DFT results

Ca4Hf5N8 (P-3m1, no. 164) was studied in r2SCAN+rVV10, where its optical transmission window width above the lowest-energy plasmon equals 0.00 eV, its spectral width of the hyperbolic region equals 0.26 eV, its chroma C* equals 36, its L* equals 45, its a* equals 35 and its b* component in CIE L*a*b* color space equals -10.
Within r²SCAN, Co2TaAl (Fm-3m) is found to have a volume of 13.0 Å^3/atom.
TaNbO2Cl4 (C2, no. 5) was studied in an independent-particle absorption spectrum (r2SCAN+rVV10, shifted to HSE06's gap), where its birefringence Δn at 589 nm equals 0.613, its index of refraction n for 589 nm light equals 2.40 and its calculated offset of the absorption edge above Eg equals 0.33 eV.
KLaO2 (P4/nmm) was studied in r2SCAN+rVV10, where its volume equals 23.0 Å^3/atom. Measurements on KLaO2 (R-3m) find a volume of 18.49 Å³/atom (diffraction).